Ti2Ru4IrAl3 (P4mm) / r2SCAN+rVV10 / cell volume per atom: 13.7 Å3/atom
PtPd2 (P-3m1), +3% biaxial strain in the (0001) plane / SCAN / cell volume per atom: 15.1 Å3/atom
MgIr3 (Imm2), under 12 GPa pressure / PBEsol / cell volume per atom: 13.7 Å3/atom
Rb3SbSe4 (I-43m) / vdW-DF2 / cell volume per atom: 38.7 Å3/atom
Ga3BP4 (P-4m2) / MACE-MPA-0+D3(BJ) (machine-learned potential) / cell volume per atom: 17.7 Å3/atom
trigonal Se (P3121), at 6 GPa / r2SCAN+rVV10 / cell volume per atom: 22.1 Å3/atom; vs lab value: Se (P3121) at ambient pressure: volume = 26.10 Å³/atom (diffraction)
CsRb2TaPo4 (I-42m) / optB88-vdW / cell volume per atom: 46.5 Å3/atom
Ti3Pd (Pm-3n) / r2SCAN / cell volume per atom: 16.0 Å3/atom
MgZnO2 (P4/mmm), -1% uniaxial strain along [110] / rigid-ion Morse (force field) / cell volume per atom: 9.2 Å3/atom
BaMgPd2Zn2 (P-3m1), under biaxial strain of +1% in the (11-20) plane / PBEsol / cell volume per atom: 21.0 Å3/atom
Cd2SnSiAs4 (I-42m) / r2SCAN / cell volume per atom: 26.1 Å3/atom
GaAl4PSb4 (R3m) / MACE-MPA-0 (machine-learned potential) / cell volume per atom: 27.8 Å3/atom
LiBaP (P4/nmm) / HSE06 / cell volume per atom: 24.4 Å3/atom
ordered Mg1.5Zn0.5Au (P4/mmm) / PET-OMAD-S (machine-learned potential) / cell volume per atom: 17.2 Å3/atom
K2FCl (R-3m) / HSE06 / cell volume per atom: 25.1 Å3/atom
CdGeTeO6 (P312) / MS0 / cell volume per atom: 12.1 Å3/atom
CsRbK2Cd4As4 (C2/m), +2.4% uniaxial strain along [001] / MACE-MPA-0 (machine-learned potential) / cell volume per atom: 33.3 Å3/atom
TiRh7 (Fm-3m), under biaxial strain of +1% in the (001) plane / r2SCAN / cell volume per atom: 14.0 Å3/atom
L10 NiFe, [100] axis strained uniaxially by +1.5% / r2SCAN / cell volume per atom: 11.2 Å3/atom; vs lab value: unstrained NiFe (P4/mmm): volume = 11.49 Å³/atom (diffraction)
Cd3MgSeTe3 (Pmm2) / OFR2 / cell volume per atom: 32.3 Å3/atom
FeB-type TiSi, under biaxial strain of -1% in the (001) plane / MACE-MPA-0 (machine-learned potential) / cell volume per atom: 14.5 Å3/atom
Ti3Mo3IrAl (R3) / PET-MAD-S 1.6 (machine-learned potential) / cell volume per atom: 15.4 Å3/atom
Zr2S (P63/mmc), [0001] axis strained uniaxially by -1.5% / PBEsol / cell volume per atom: 19.6 Å3/atom
Pb3CdSTe3 (R3m) / PBEsol / cell volume per atom: 29.6 Å3/atom